First-principles data

With r2SCAN+rVV10, we obtain for Sn₃InAs (#31) a calculated density of 5.63 g/cm³, an energy above the lowest-energy combination of other phases of 33 meV atom⁻¹, a cohesive energy of the solid of 3.30 eV atom⁻¹ and a DOS at the Fermi level of 0.01 per eV per atom.

With DFT-r2SCAN, we obtain for LiAlO2 (P-4m2) an average volume per atom of 9.8 Å³ per atom. Experiment gives LiAlO2 (P41212) a volume of 10.43 Å³/atom (345 K, diffraction).

Calculations on VHg₂O₃ (#2) (carriers: holes) with HSE06 with spin-orbit coupling where it matters, at 300 K yield a hole density-of-states effective mass (HSE06) of 1.60 m₀.

Calculations on Ba₂Mn₂TiSi₂O₁₃P (#2) with PBEsol+DMFT at 600 K with no U on the anions yield a photon energy at which an insulator's DMFT absorption coefficient reaches 5 μm⁻¹ of 3.2 eV, a DMFT absorption coefficient at 633 nm of 0.4 per μm, a DMFT reflectance at 633 nm of 12 %, a paramagnetic-phase gap from DMFT optics of 1.6 eV and an α_sol (200 nm insulator film, DMFT) of 12 %.

With DFT-r2SCAN, we obtain for Ag₂Mg₅P₄ (#121) a B0 of 66 GPa.

Calculations on BiAsO₃ (#14) with r2SCAN+D4 yield a cross-plane static permittivity εs of 21.83.

With r2SCAN+rVV10, we obtain for the (111) surface plane of C₅H₈ON₂F₄ (#15) an IP of 6.18 eV.

With DFT-HSE06, we obtain for ZnSnO2 (Cmc21) a HSE06 conduction-band complexity factor of 2.3, a smallest principal electron effective mass (HSE06) of 0.30 m₀, a HSE06 conduction-band effective mass in the heavy-mass direction of 0.88 m₀, a minimum vertical separation between the two lowest conduction bands near the CBM (HSE06) of 0.03 eV, an assured Fermi surface complexity factor for electrons from HSE06 of 2.3 and an assured conduction-band density of states effective mass at the HSE06 level of 0.82 m₀.

With Boltzmann equation in the hybrid HSE06, we obtain for Pt₂CuCaO₆ (#12) (remark: without scattering by spins) a ratio of κL along the most conductive direction to that along the least conductive at 300 K (Boltzmann transport, HSE06) of 3.94, a smallest eigenvalue of κ_lat (HSE06, phonon BTE, T = 300 K) of 5.45 W/mK and an average lattice thermal conductivity at 300 K (HSE06) of 15.9 W/mK.

With r2SCAN+rVV10, we obtain for CoTmCsS₃ (#63) a modulus of rigidity of 23 GPa and a modulus of elasticity in tension of 57 GPa.

With DFT-HSE06, we obtain for YTiSbO6 (Pna21) a computed E_gap of 4.43 eV.

With Boltzmann equation in r2SCAN, we obtain for 2H-CuAlO2 (P63/mmc) (temperature: 300) a r2SCAN BTE lattice thermal conductivity at 300 K, averaged over x, y and z of 63.76 W/mK, a lowest directional κL at 300 K (r2SCAN, phonon BTE) of 55.58 W/mK, a max/min LTC anisotropy at 300 K (DFT-r2SCAN + BTE) of 1.44, an average frequency-normalised phonon linewidth at 300 K (Boltzmann transport, r2SCAN) of 1.28 % and a relative coherence contribution to the lattice thermal conductivity at 300 K (BTE, r2SCAN) of 0.34 %. In experiments on CuAlO2 (delafossite, R-3m), the thermal conductivity is 3.5 W/(m K) (298 K, bulk material).